Simulation summary

Q: What does r2SCAN give for Y3O (space group P6322)?
A: The calculated density is 5.018 g cm⁻³, the average nearest-neighbor distance ⟨dNN⟩ is 2.452 Å, the cell parameter a is 6.194 Å, the lattice parameter c is 5.631 Å and the average nearest-neighbor distance at the 2-coordinate Y site is 2.452 Å.

Task: estimate the PBEsol result for Cu2ScAlO2Te2 (space group P4mm).
Answer: calculated density 6.399 g cm⁻³, average nearest-neighbor distance ⟨dNN⟩ 2.299 Å, cell parameter a 3.665 Å, lattice parameter c 9.390 Å and average nearest-neighbor distance at the 4-coordinate Al site 1.945 Å

Task: estimate the r2SCAN result for AuPdCa2P2 (space group P-6m2).
Answer: calculated density 6.053 g cm⁻³, average nearest-neighbor distance ⟨dNN⟩ 2.634 Å, cell parameter a 4.152 Å, lattice parameter c 8.186 Å and average nearest-neighbor distance at the 3-coordinate Au site 2.397 Å

Task: estimate the r2SCAN result for Cu2ZnGeS2Se2 (space group Fmm2).
Answer: calculated density 5.035 g cm⁻³, average nearest-neighbor distance ⟨dNN⟩ 2.312 Å, cell parameter a 7.619 Å, lattice parameter b 7.724 Å, lattice parameter c 10.92 Å and average nearest-neighbor distance at the 4-coordinate Ge site 2.334 Å

Q: What does r2SCAN give for CuTi5 (space group Cmmm)?
A: The calculated density is 5.203 g cm⁻³, the average nearest-neighbor distance ⟨dNN⟩ is 2.697 Å, the cell parameter a is 4.239 Å, the lattice parameter b is 13.34 Å, the lattice parameter c is 3.418 Å and the average nearest-neighbor distance at the 8-coordinate Cu site is 2.690 Å.

Task: estimate the PBEsol result for Fe5ZrO3 (space group P31m).
Answer: calculated density 7.060 g cm⁻³, average nearest-neighbor distance ⟨dNN⟩ 2.047 Å, cell parameter a 4.842 Å, lattice parameter c 4.848 Å and average nearest-neighbor distance at the 3-coordinate Fe site 2.136 Å

Task: estimate the r2SCAN result for ZrNbTi2N4 (space group Pmm2).
Answer: calculated density 6.689 g cm⁻³, average nearest-neighbor distance ⟨dNN⟩ 2.161 Å, cell parameter a 3.014 Å, lattice parameter b 5.317 Å, lattice parameter c 5.203 Å and average nearest-neighbor distance at the 6-coordinate Ti site 2.159 Å

Q: What does PBEsol give for Li4SrBi2 (space group R-3m)?
A: The calculated density is 5.316 g cm⁻³, the average nearest-neighbor distance ⟨dNN⟩ is 2.899 Å, the cell parameter a is 4.770 Å, the lattice parameter c is 25.36 Å and the average nearest-neighbor distance at the 7-coordinate Bi site is 2.911 Å.

Q: What does r2SCAN give for Sr4TeSe3 (space group R-3m)?
A: The calculated density is 4.569 g cm⁻³, the average nearest-neighbor distance ⟨dNN⟩ is 3.174 Å, the cell parameter a is 4.509 Å, the lattice parameter c is 44.28 Å and the average nearest-neighbor distance at the 6-coordinate Sr site is 3.192 Å.

Task: estimate the r2SCAN result for CuZn2Mg3Sr6 (space group Cmmm).
Answer: calculated density 3.390 g cm⁻³, average nearest-neighbor distance ⟨dNN⟩ 3.385 Å, cell parameter a 5.489 Å, lattice parameter b 16.51 Å, lattice parameter c 8.573 Å and average distance between Zn and its 8 nearest neighbours 3.338 Å

Q: What does PBEsol give for rock salt sodium bromide?
A: The calculated density is 3.277 g cm⁻³, the average nearest-neighbor distance ⟨dNN⟩ is 2.965 Å, the cell parameter a is 5.930 Å and the average nearest-neighbor distance at the 6-coordinate Br site is 2.965 Å.
Experiment gives it a density of 3.203 g/cm³ (cubic, 298 K) and a = 5.97 Å.

Task: estimate the r2SCAN result for Ge2N2O (space group Cmc21).
Answer: calculated density 4.554 g cm⁻³, average nearest-neighbor distance ⟨dNN⟩ 1.784 Å, cell parameter a 9.330 Å, lattice parameter b 5.774 Å, lattice parameter c 5.124 Å and average distance between Ge and its 4 nearest neighbours 1.811 Å
In experiments on it, a = 9.312, b = 5.755, c = 5.105 Å (time-of-flight neutron diffraction, on the paper's own axes).

Q: What does r2SCAN give for Al2GaIn2Sb5 (space group Imm2)?
A: The calculated density is 5.069 g cm⁻³, the average nearest-neighbor distance ⟨dNN⟩ is 2.710 Å, the cell parameter a is 4.464 Å, the lattice parameter b is 4.468 Å, the lattice parameter c is 31.60 Å and the average nearest-neighbor distance at the 4-coordinate Sb site is 2.737 Å.

Task: estimate the HSE06 result for SnTiS2Te2 (space group C2).
Answer: calculated density 3.361 g cm⁻³, average nearest-neighbor distance ⟨dNN⟩ 2.415 Å, cell parameter a 9.107 Å, lattice parameter b 11.70 Å, lattice parameter c 6.578 Å and lattice parameter β (conventional cell) 136.7 degrees

Q: What does r2SCAN give for Sr2SF2 (space group I4/mmm)?
A: The calculated density is 4.185 g cm⁻³, the average nearest-neighbor distance ⟨dNN⟩ is 2.606 Å, the cell parameter a is 3.895 Å, the lattice parameter c is 12.83 Å and the average distance between Sr and its 4 nearest neighbours is 2.444 Å.

Task: estimate the r2SCAN result for molybdenum monoarsenide (MoAs) (space group P4/nmm).
Answer: calculated density 9.075 g cm⁻³, average nearest-neighbor distance ⟨dNN⟩ 2.551 Å, cell parameter a 3.286 Å, lattice parameter c 5.791 Å and average nearest-neighbor distance at the 14-coordinate As site 2.922 Å